Compound & Symmetry & System & Theory & Remark & Result & measured \\
\hline
Pr$_{2}$FeGe$_{5}$Si & No. 12 & - & DFT (PBE) & - & lattice parameter a 8.135 angstrom; b-axis lattice constant 8.355 angstrom; cell parameter along the c axis 11.02 angstrom; β (conventional cell) 100.8 ° & - \\
NbSnS$_{4}$ & No. 164 & - & DFT-LDA & - & formation enthalpy -0.83 eV per atom & - \\
orthorhombic NiSi & No. 62 & - & DFT (PBE) & - & DOS within ~0.4 eV of E$_{F}$ 0.286 states/eV per atom & - \\
La$_{2}$YTi$_{3}$O$_{9}$ & No. 123 & - & DFT (PBE) & - & formation enthalpy -3.10 eV per atom & - \\
Sc$_{2}$AlIn$_{3}$N$_{6}$ & No. 10 & - & DFT-LDA & - & volume per atom 11.2 Å³/atom & - \\
ZrTi$_{5}$N$_{6}$ & No. 12 & +2.4% strain along the [010] axis, no transverse cell relaxation & PET-OMAD-S (machine-learned potential) & - & total energy per atom referenced to zero strain 7.266 meV/atom; uniaxial tensile stress (negative in compression) 9.718 GPa & - \\
Al4SbAs3 & P-43m & +1.5% biaxial strain in the (001) plane, other dimensions held & HSE06@PBE & - & theoretical VBM–CBM gap 1.26 eV & - \\
Al$_{4}$C$_{2}$Ge & No. 160 & at p = 4 GPa & DFT (PBE) & - & lattice parameter a 3.193 angstrom; cell parameter along the c axis 33.37 angstrom; theoretical density 3.458 g/cm3; ⟨d$_{NN}$⟩ 2.112 angstrom; shortest Ge nearest-neighbour distance 2.536 angstrom; maximum first-shell bond length around germanium 2.536 angstrom & - \\
In$_{3}$PAs$_{2}$ & No. 44 & - & DFT (PBE) & - & volume per atom 28.4 Å³/atom & - \\
SnF$_{2}$Br$_{2}$ & No. 65 & constrained to the TiF$_{2}$Br$_{2}$ lattice & PBE+D3(BJ) & doubtful & directionally averaged hole effective mass (harmonic mean) 2.008 mₑ & - \\
monoclinic LaTaO$_{4}$ & No. 14 & +1% strain along the [010] axis, no transverse cell relaxation & r2SCAN meta-GGA & - & directionally averaged hole effective mass (harmonic mean) 2.079 mₑ; total energy per atom referenced to zero strain 0.993 meV/atom; uniaxial tensile stress (negative in compression) 2.779 GPa & - \\
AlB$_{7}$N$_{8}$ & No. 42 & at p = 1 GPa & r2SCAN+D3(BJ) & doubtful & CBM effective mass 0.89 mₑ & - \\
Ga$_{2}$TeSe & No. 187 & - & PET-OMat-S+D3(BJ) (machine-learned potential) & - & softest optical mode frequency at q = 0 (negative if unstable) 18.75 cm⁻¹ & - \\
CaMgF$_{4}$ & No. 65 & uniaxial [100] strain of +1.2% & DFT (PBE) & - & theoretical VBM–CBM gap 6.64 eV & - \\
BaAl$_{2}$ZrO$_{6}$ & No. 155 & - & rigid-ion Morse (force field) & without LO-TO splitting & highest phonon wavenumber at q = 0 (without LO–TO splitting) 866 cm⁻¹ & - \\
Bi2Sb4Se6Te3 & - & sheet & PBE+D3(BJ) & - & CBM effective mass 0.10 mₑ & - \\
AuGa$_{8}$Sb & No. 21 & - & DFT (PBEsol) & - & DOS within ~0.2 eV of E$_{F}$ 0.330 states/eV per atom & - \\
WPdSi & No. 62 & -1% (001) biaxial strain & DFT (PBE) & - & maximum first-shell bond length around tungsten 3.341 angstrom; (001) out-of-plane strain 1.095 % & - \\
V$_{5}$Mn$_{2}$B$_{7}$ & No. 65 & - & DFT (PBE) & - & maximum local spin moment 0.490 μB & - \\
Sc$_{2}$GaAlN$_{4}$ & No. 123 & - & PET-OMat-S+D3(BJ) (machine-learned potential) & - & elastic stiffness constant C$_{44}$ 157.7 GPa; Poisson's ratio ν$_{H}$ in the Hill approximation 0.203; longitudinal wave velocity of the polycrystalline aggregate 9.203 km s⁻¹; isotropic aggregate V$_{S}$ 5.618 km s⁻¹; Debye characteristic temperature from elastic data 850.4 K & - \\
SrMg2F6 & P-3m1 & - & HSE06@PBE & - & theoretical smallest valence-to-conduction band gap at the same k-point 8.660 eV & - \\
SiGe & No. 187 & - & CHGNet 0.3.0 (machine-learned potential) & without LO-TO splitting & highest phonon wavenumber at q = 0 (without LO–TO splitting) 353 cm⁻¹ & Si0.5Ge0.5 (diamond-type random alloy, Fd-3m): highest zone-centre phonon 490 cm⁻¹ (film, 300 K, Raman scattering) \\
La$_{4}$BiSb & No. 65 & - & DFT (PBE) & - & DOS within ~0.4 eV of E$_{F}$ 1.183 states/eV per atom; energy difference ΔE with respect to the I4mm ordered configuration -0.696 meV/atom & - \\
2H-WSe2 & P63/mmc & - & rev-vdW-DF2 & - & softest optical mode frequency at q = 0 (negative if unstable) 21.87 cm⁻¹ & - \\
Ir3NiSi8 & Pmmm & - & DFT (PBE) & - & DOS within ~0.4 eV of E$_{F}$ 0.285 states/eV per atom & - \\
SnGeSi4 & Imm2 & -2.25% biaxial strain in the (001) plane & GFN1-xTB (tight binding) & - & total energy per atom referenced to zero strain 8.285 meV/atom; mean in-plane stress (negative in compression) -2.510 GPa & - \\
W3MoSe4Te4 & Pm & - & r2SCAN+rVV10 & - & lattice parameter a 6.096 angstrom; b-axis lattice constant 3.382 angstrom; cell parameter along the c axis 14.34 angstrom; theoretical density 8.339 g/cm3; ⟨d$_{NN}$⟩ 2.611 angstrom; β (conventional cell) 96.86 ° & - \\
NbMoTiVO$_{8}$ & No. 8 & - & MACE-MPA-0 (machine-learned potential) & - & softest optical mode frequency at q = 0 (negative if unstable) 90.27 cm⁻¹ & - \\
TiCrP & No. 189 & at p = 10 GPa & rSCAN & - & DOS within ~0.2 eV of E$_{F}$ 0.463 states/eV per atom & - \\
Al$_{2}$SbAs & No. 46 & - & DFT-LDA & doubtful: it includes the strain energy of another functional's geometry & energy difference ΔE with respect to the P$\bar{4}$m2 ordered configuration 3.263 meV/atom & - \\
Pb$_{3}$Se$_{2}$Te & No. 71 & uniaxial [010] strain of -1.6% & DFT (PBE) & - & directionally averaged hole effective mass (harmonic mean) 0.122 mₑ; total energy per atom referenced to zero strain 2.967 meV/atom; uniaxial tensile stress (negative in compression) -1.906 GPa & - \\
rock-salt NbC & - & +2.25% (001) biaxial strain & DFT-LDA & - & DOS within ~0.2 eV of E$_{F}$ 0.383 states/eV per atom; avg. Fermi velocity v$_{F}$ 7.786 10⁵ m/s; total energy per atom referenced to zero strain 26.19 meV/atom; mean in-plane stress (negative in compression) 16.14 GPa & - \\